Computed values

crystal & symmetry & functional & formation energy from the elements [eV per atom] & lab value \\
\hline
KFe$_{2}$As$_{2}$ & I4/mmm, #139 & r²SCAN+rVV10 & -0.35 & - \\
TmSF & P6$_{3}$/mmc, #194 & r2SCAN meta-GGA & -3.33 & - \\
lithium metaarsenate (LiAsO$_{3}$) & R3c, #161 & HSE06 hybrid DFT & -1.46 & - \\
ternary skutterudite Co$_{2}$Ge$_{3}$Se$_{3}$ & - & r²SCAN+rVV10 & -0.34 & - \\
Hf$_{2}$GaSbPo$_{2}$ & P-4m2, #115 & r²SCAN+rVV10 & -0.53 & - \\
Na3Ac3Se2S4 & P-3m1 & r2SCAN meta-GGA & -2.07 & - \\
LuAl$_{2}$ & P6/mmm, #191 & r²SCAN+rVV10 & -0.51 & - \\
Ti$_{2}$Ge$_{2}$AsTe & P4mm, #99 & r2SCAN meta-GGA & -0.58 & - \\
HfTaRe$_{2}$ & Fm-3m, #225 & r2SCAN meta-GGA & -0.44 & - \\
SrAg$_{2}$GeSe$_{4}$ & I222, #23 & r²SCAN+rVV10 & -0.79 & - \\
lead(II) iodide (PbI$_{2}$) & P2$_{1}$/m, #11 & r²SCAN+rVV10 & -0.71 & PbI2 (trigonal, P-3m1): formation enthalpy = -175.5 kJ/mol, or -0.6063 eV/atom (298 K) \\
aluminium iodide (AlI$_{3}$) & P2$_{1}$/c, #14 & r²SCAN+rVV10 & -0.74 & formation enthalpy = -303 kJ/mol, or -0.785 eV per atom (at 298 K) \\
Ba$_{2}$CrN$_{3}$ & P-1, #2 & r²SCAN+rVV10 & -1.11 & - \\
K4AgPbBi2 & Pma2 & r²SCAN+rVV10 & -0.38 & - \\
P$_{3}$NS$_{3}$ & R3, #146 & r²SCAN+rVV10 & -0.12 & - \\
Ba$_{4}$OBr$_{6}$ & P6$_{3}$mc, #186 & r²SCAN+rVV10 & -2.68 & - \\
BaPbS2 & Pm & r²SCAN+rVV10 & -1.55 & - \\
Th2PbBi & R-3m & r2SCAN meta-GGA & -0.64 & - \\
lead orthovanadate (Pb$_{3}$V$_{2}$O$_{8}$) & C2/c, #15 & r²SCAN+rVV10 & -2.10 & Pb3V2O8 (P21/c): formation enthalpy = -2374 kJ/mol, or -1.893 eV/atom (298 K) \\
CaIrO3-type aluminum oxide & Cmcm, #63 & r²SCAN+rVV10 & -3.08 & Al2O3 (α, R-3c): formation enthalpy = -1675.7 kJ/mol \\
RbPbSnH & P3m1 & r²SCAN+rVV10 & -0.19 & - \\
OsBe$_{2}$Si$_{2}$ & R-3m, #166 & r2SCAN meta-GGA & -0.02 & - \\
Cs$_{2}$PoSe$_{2}$ & Immm, #71 & r2SCAN meta-GGA & -1.03 & - \\
thallium metavanadate (TlVO$_{3}$) & Cm, #8 & r²SCAN+rVV10 & -2.05 & - \\
CaPt$_{2}$Al$_{2}$ & I4/mmm, #139 & r2SCAN meta-GGA & -1.11 & - \\
ScSn$_{5}$ & Cmcm, #63 & DFT (PBEsol) & -0.25 & - \\
Na$_{2}$ZnSiSe$_{4}$ & Pc, #7 & r²SCAN+rVV10 & -0.93 & - \\
antiperovskite Mg3AsN & Pm-3m & r2SCAN meta-GGA & -0.89 & - \\
MgCoSi$_{2}$ & Cmcm, #63 & DFT (PBE) & -0.36 & - \\
C15 YPt$_{2}$ & - & r2SCAN meta-GGA & -1.17 & - \\
BiInSe & R-3m, #166 & r²SCAN+rVV10 & -0.39 & - \\
CeRhSn & P-62m, #189 & r2SCAN meta-GGA & -0.93 & - \\